{"compound": "Co2GaAl", "space_group": "Fm-3m", "system": "(110) face, 10.0-Å-thick slab", "method": "r²SCAN", "calculated band gap [eV]": 0.00}
{"compound": "HfCrRuAl", "space_group": "F-43m", "system": "(110) face, 19.8-Å-thick slab", "method": "r²SCAN", "calculated band gap [eV]": 0.00}
{"compound": "NaO3Cl", "space_group": "P2_13", "system": "(001) face, 9.9-Å-thick slab", "method": "r²SCAN", "calculated band gap [eV]": 6.03}
{"compound": "HfCoSi", "space_group": "Pnma", "system": "(010) face, 5.7-Å-thick slab", "method": "HSE06", "calculated band gap [eV]": 0.00}
{"compound": "Sc4ZrTaCo6", "space_group": "I4/mmm", "method": "HSE06", "calculated band gap [eV]": 0.00}
{"compound": "Rb2Al2Se3S", "space_group": "P1", "method": "HSE12s", "calculated band gap [eV]": 3.79}
{"compound": "Pb3SnSe4", "space_group": "I4/mmm", "system": "(100) face, 12.1-Å-thick slab", "method": "HSE06", "calculated band gap [eV]": 1.23}
{"compound": "Zn7Al", "space_group": "I4/mmm", "system": "(100) surface, 7.7 Å film", "method": "HISS", "calculated band gap [eV]": 0.00}
{"compound": "W4Ta7Mo5", "space_group": "P-43m", "method": "LDA", "calculated band gap [eV]": 0.00}
{"compound": "InAl3BAs5", "space_group": "R3m", "system": "(11-20) face, 5.9-Å-thick slab", "method": "LDA", "remark": "doubtful: the gap is so narrow that the bands may be crossed or inverted", "calculated band gap [eV]": 0.09}
{"compound": "Cs2AgAuBr5Cl", "space_group": "Fmm2", "method": "HSE06@PBE", "calculated band gap [eV]": 1.31}
{"compound": "HgZn4S3Te2", "space_group": "Cm", "system": "(010) surface, 4.1 Å film", "method": "optPBE-vdW", "calculated band gap [eV]": 2.16}
{"compound": "NbNi4", "space_group": "Imma", "system": "(100) face, 7.6-Å-thick slab", "method": "HSE06", "calculated band gap [eV]": 0.00}
{"compound": "Ca3N2", "space_group": "C2/m", "system": "(100) surface, 4.9 Å film", "experimental value": "bulk Ca3N2 (α, anti-bixbyite, Ia-3): band gap 1.55 eV", "method": "HSE06", "calculated band gap [eV]": 0.69}
{"compound": "TaSn2", "space_group": "P6_422", "system": "(0001) face, 7.4-Å-thick slab", "method": "HSE06", "calculated band gap [eV]": 0.00}
{"compound": "CsIF", "space_group": "I4/mmm", "system": "(110) face, 9.3-Å-thick slab", "method": "PBEsol+D3", "calculated band gap [eV]": 1.95}
{"compound": "MgZrZnSn", "space_group": "P-1", "method": "LDA", "calculated band gap [eV]": 0.00}
{"compound": "V2S", "space_group": "P4/nmm", "system": "freestanding sheet, 3-layer-thick film", "method": "HSE06+D3(BJ)", "calculated band gap [eV]": 0.00}
{"compound": "SrNiSi3", "space_group": "I4mm", "method": "PBEsol+DMFT", "calculated band gap [eV]": 0.00}
{"compound": "RhSb", "space_group": "Pnma", "system": "(001) face, 12.6-Å-thick slab", "method": "r²SCAN+SOC", "calculated band gap [eV]": 0.00}
{"compound": "molybdenum hemicarbide", "space_group": "R-3m", "experimental value": "MoC0.5 (alloy, β, hexagonal, P63/mmc): band gap 0 eV (a metal, no gap)", "method": "HSE06", "calculated band gap [eV]": 0.00}
{"compound": "MgYAuCu", "system": "(110)-oriented slab, thickness ≈ 7 Å", "method": "PBEsol", "calculated band gap [eV]": 0.00}
{"compound": "PbSn3SeS3", "space_group": "Cm", "method": "HSE06", "calculated band gap [eV]": 0.86}
{"compound": "Mg3Sc4Al", "space_group": "P4/mmm", "system": "(110) face, 12.3-Å-thick slab", "method": "vdW-DF2", "calculated band gap [eV]": 0.00}
{"compound": "In3Al2P5", "space_group": "Cm", "system": "(010) surface, 8.1 Å film", "experimental value": "In3Al2P5 (alloy, P63mc): band gap 2.23 eV (nanostructure, 300 K, photoluminescence)", "method": "vdW-DF3-opt1", "calculated band gap [eV]": 1.43}
{"compound": "Cd3Hg9S10Se2", "space_group": "Pm", "method": "r²SCAN", "calculated band gap [eV]": 0.00}
{"compound": "Rh3Ni", "space_group": "Pmmm", "system": "(110) face, 6.5-Å-thick slab", "method": "HSEsol", "calculated band gap [eV]": 0.00}
{"compound": "YB2C", "space_group": "Pbam", "system": "(010) face, 13.6-Å-thick slab", "method": "MS-PBEl", "calculated band gap [eV]": 0.00}
{"compound": "sodium metagallate", "space_group": "I-42d", "system": "(110) face, 5.5-Å-thick slab", "method": "MS1", "calculated band gap [eV]": 2.79}
{"compound": "Pt3TeS4Se", "space_group": "R3", "method": "r²SCAN+rVV10", "calculated band gap [eV]": 0.29}
{"compound": "PtNi6Zn2", "space_group": "C2/m", "system": "(100) surface, 11.3 Å film", "method": "HISS", "calculated band gap [eV]": 0.00}
{"compound": "K2AgAuS2", "space_group": "C2/m", "method": "HISS", "calculated band gap [eV]": 3.42}